Simulation summary

Task: estimate the GW (G0W0@r2SCAN) result for Al2Se2Te in No. 109.
Answer: calculated smallest direct band-gap energy Eg,dir 4.16 eV, QP weight at the VBM 0.78, Z factor at the conduction band edge 0.80, calculated Eg^SOC 3.92 eV and calculated lowest direct bandgap including spin-orbit interaction 3.97 eV

Q: What does r2SCAN+rVV10 give for F2OSn2 in No. 12?
A: The calculated smallest direct band-gap energy Eg,dir is 2.85 eV and the calculated Eg^SOC is 2.56 eV.

Q: What does r2SCAN+U give for CuF5Rb3 in No. 127?
A: The calculated smallest direct band-gap energy Eg,dir is 3.18 eV.

Q: What does GW (G0W0@r2SCAN) give for Ag2InO4Sc in No. 164?
A: The calculated smallest direct band-gap energy Eg,dir is 3.27 eV, the QP weight at the VBM is 0.76, the Z factor at the conduction band edge is 0.80, the calculated Eg^SOC is 2.31 eV and the calculated lowest direct bandgap including spin-orbit interaction is 3.22 eV.

Q: What does HSE06 hybrid DFT give for Ba2NiH6 in Cmce?
A: The calculated smallest direct band-gap energy Eg,dir is 2.70 eV and the calculated Eg^SOC is 2.68 eV.

Task: estimate the HSE06 hybrid DFT result for In2S3 in No. 8.
Answer: calculated smallest direct band-gap energy Eg,dir 2.28 eV and calculated Eg^SOC 1.88 eV
In experiments on In2S3 (beta, tetragonal, I41/amd), the band gap is 2.0 eV (single crystal, optical absorption). In experiments on In2S3 (β, I41/amd), the smallest direct gap is 2.0 eV (300 K, optical).

Task: estimate the HSE06 hybrid DFT result for BaAgFeF7 in Cc.
Answer: calculated smallest direct band-gap energy Eg,dir 3.13 eV

Task: estimate the HSE06 hybrid DFT result for LaCeMo2O8 in I-4.
Answer: calculated smallest direct band-gap energy Eg,dir 1.75 eV

Task: estimate the HSE06 hybrid DFT result for Bi5O9Sr in No. 1.
Answer: calculated smallest direct band-gap energy Eg,dir 1.61 eV

Q: What does HSE06 hybrid DFT give for Cs2CdSnBr6 in Fm-3m?
A: The calculated smallest direct band-gap energy Eg,dir is 2.71 eV, the calculated Eg^SOC is 1.80 eV and the calculated lowest direct bandgap including spin-orbit interaction is 2.67 eV.

Task: estimate the HSE06 hybrid DFT result for CaSc2O4 in Fd-3m.
Answer: calculated smallest direct band-gap energy Eg,dir 5.80 eV and calculated Eg^SOC 5.57 eV

Task: estimate the r2SCAN+U result for AgCoScCl6 in P-31c.
Answer: calculated smallest direct band-gap energy Eg,dir 2.59 eV

Q: What does HSE06 hybrid DFT give for PaPmS6Sr2 in No. 14 (remark: 4f levels left out)?
A: The calculated smallest direct band-gap energy Eg,dir is 3.19 eV, the calculated Eg^SOC is 2.95 eV and the calculated lowest direct bandgap including spin-orbit interaction is 2.95 eV.

Task: estimate the HSE06 hybrid DFT result for PbRb in No. 142.
Answer: calculated smallest direct band-gap energy Eg,dir 1.02 eV, calculated Eg^SOC 0.80 eV and calculated lowest direct bandgap including spin-orbit interaction 0.94 eV

Task: estimate the HSE06 hybrid DFT result for I3Ru in No. 148.
Answer: calculated smallest direct band-gap energy Eg,dir 0.98 eV

Task: estimate the HSE06 hybrid DFT result for La2Na3PrTe6 in No. 12 (remark: 4f levels left out).
Answer: calculated smallest direct band-gap energy Eg,dir 2.34 eV, calculated Eg^SOC 1.70 eV and calculated lowest direct bandgap including spin-orbit interaction 2.22 eV